Simulation summary

We ran mBJ on Cd4SeTe3 (Cm) (-2.4% biaxial strain in the (100) plane) and found that its calculated band gap E_g is 1.50 eV.
We ran r²SCAN on fluoroperovskite caesium calcium fluoride and found that its mean atomic volume is 18.5 Å³/atom.
As measured, HgS (P3221) has a band gap of 2.1 eV (red HgS). We ran GGA-PBE on HgS (P3221) and found that its calculated band gap E_g is 1.79 eV.
When YAuS2O8 (Amm2, orthorhombic) is calculated with LDA, the mass density is 4.862 g/cm^3, the average nearest-neighbour interatomic distance is 1.578 Å, the lattice constant a is 6.284 Å, the lattice parameter b is 6.967 Å, the unit cell dimension c is 7.457 Å and the ⟨d⟩ from the Au site to its 2 NNs is 2.037 Å.
When cubic calcium metastannate is calculated with WC (remark: doubtful), the hole effective mass m_h* harmonically averaged over directions is 1.002 m₀.
We ran GGA-PBEsol on Si2N2O (Cmc21) (-2% biaxial strain in the (001) plane) and found that its longest O–neighbour distance in the first coordination sphere is 1.626 Å and its strain perpendicular to the (001) plane is 0.367 %.
When Ga3As2Sb (P3m1) is calculated with PET-OMAD-S (machine-learned potential), the mean atomic volume is 24.6 Å³/atom.
When Be3MnAu3Cd (R3, rhombohedral) is calculated with PET-OMat-S (machine-learned potential), the mean atomic volume is 14.5 Å³/atom.
We ran GGA-PBEsol on a sheet of TaMoO4 (-1.5% biaxial strain in its plane) and found that its density of states within about 0.2 eV of the Fermi energy is 0.323 states/eV per atom, its strain energy is 11.54 meV/atom and its avg. in-plane σ_2D (tension > 0) is -5.110 N/m.
When NiAl4 (R-3m) is calculated with LDA, the density of states within about 0.2 eV of the Fermi energy is 0.368 states/eV per atom.
We ran GGA-PBEsol on InGaTeSe (Ima2) (+2% uniaxial strain along [100]) and found that its mean atomic volume is 26.8 Å³/atom.
In the lab, unstrained Nb3Sb (Pm-3n) shows a volume of 18.19 Å³/atom (diffraction). We ran PET-MAD-S 1.6 (machine-learned potential) on Nb3Sb (Pm-3n, cubic) (+2% uniaxial strain along [110]) and found that its mean atomic volume is 18.7 Å³/atom.
When L12-ordered Fe3Pt is calculated with GGA-PBEsol (remark: doubtful), the mean Fermi speed is 2.997 10⁵ m/s.
We ran PET-OMat-S (machine-learned potential) on ScYN2 (P4/mmm, tetragonal) and found that its single-crystal elastic constant C44 is 135.5 GPa, its Hill-averaged Poisson ratio is 0.195, its longitudinal wave velocity of the polycrystalline aggregate is 8.228 km s⁻¹, its aggregate shear-wave velocity V_S is 5.065 km s⁻¹ and its Debye characteristic temperature from elastic data is 703.4 K.
When MoVN2 (Pmm2, orthorhombic) is calculated with SevenNet-l3i5 (machine-learned potential), the ΔE_f is -0.74 eV atom⁻¹.
When Li3V3S5Se (Cm, monoclinic) is calculated with PET-OMAD-S (machine-learned potential), the bulk modulus B_0 is 72 GPa.